{"formula": "scheelite-type MoCaO4", "sg": "I4_1/a", "case": "at 8 GPa", "xc": "DFT-HSE06", "calculated smallest direct gap [eV]": 4.999, "measured": "MoCaO4 (tetragonal scheelite, I41/a) at ambient pressure: band gap = 3.79 eV (powder, UV-vis diffuse reflectance)"}